First-principles data

HSE06@PBE gives Mg$_2$CdZn$_3$O$_6$ (space group Cm, No. 8) a calculated min. direct gap of 2.540 eV. r²SCAN gives a free-standing 2D crystal of Sb$_2$S$_3$ a CBM depth below vacuum of 5.14 eV. SevenNet-0 (machine-learned potential) predicts that InTe (space group Fm-3m) (-0.5% biaxial strain in the (001) plane) has a lowest zone-centre optic mode frequency (negative when imaginary) of 47.12 cm-1. GGA-PBEsol predicts that BaSrCr$_2$O$_6$ (space group Fm-3m, No. 225) (fixed BaSrMo$_2$O$_6$ cell) has an avg. NN distance r$_{NN}$ of 2.160 Å and a mean distance between the chromium site and the 6 closest atoms of 1.995 Å. r²SCAN gives Nb$_8$C$_5$ (space group R-3m, No. 166) a N(E) within ~0.4 eV of E$_F$ of 0.458 states/eV per atom. PET-OMAD-S (machine-learned potential) predicts that Zn5S4Te (space group I-4m2) has a cell volume per atom of 20.8 Å^3/atom. PET-OMat-S (machine-learned potential) gives Ta$_3$Mo$_3$Ga$_2$C$_4$ (space group P3m1, No. 156) a polycrystalline shear modulus in the Voigt-Reuss-Hill approximation of 118.8 GPa, a Young's modulus (Voigt–Reuss–Hill average) of 300.2 GPa, an elastic stiffness constant C$_{11}$ of 355.4 GPa, an elastic stiffness constant C$_{12}$ of 119.8 GPa, an elastic stiffness constant C$_{13}$ of 157.8 GPa and an elastic stiffness constant C$_{33}$ of 318.9 GPa. LDA gives cubic perovskite RbCaF$_3$ a ν$_H$ of 0.289, a polycrystalline longitudinal sound velocity of 5.369 km s⁻¹, a transverse acoustic velocity v$_T$ in polycrystalline form of 2.922 km s⁻¹ and an elastic-constant Debye temperature T$_D$ of 381.2 K. In experiments on it, the Poisson's ratio is 0.27 (perovskite, 298 K, Hill average of measured single-crystal constants, ultrasonic pulse), the longitudinal speed of sound is 5.028 km/s (perovskite, 298 K, Hill average of measured single-crystal constants, ultrasonic pulse), the transverse speed of sound is 2.821 km/s (cubic perovskite, 298 K, isotropic Hill average of measured single-crystal elastic constants, ultrasonic pulse) and the Debye temperature is 358.7 K (perovskite, 298 K, from elastic constants, Hill average of measured single-crystal constants, ultrasonic pulse). rev-vdW-DF2 predicts that w-BN (space group P6$_3$mc, No. 186) has a cell volume per atom of 5.9 Å^3/atom. When BN (F-43m) is measured, the volume is 5.91 Å³/atom (diffraction). r²SCAN predicts that Hf2N2O (space group C2/c) has a relative energy E$_{rel}$ (reference: P2/c ordering) of -29.68 meV per atom. HSE06 gives cubic perovskite BaTiO$_3$ (-2% uniaxial deformation along [001]) a calculated min. direct gap of 3.258 eV. Experiment gives unstrained BaTiO3 (Pm-3m) a band gap of 3.41 eV (thermal gap from high-temperature equilibrium conductivity (above 600 C), conductivity minimum vs PO2). GGA-PBEsol gives ScInN2 (space group P3m1) (-1% biaxial strain in the (0001) plane) a strain energy of 2.054 meV per atom and a mean in-plane normal stress in the tension-positive convention of -2.183 GPa.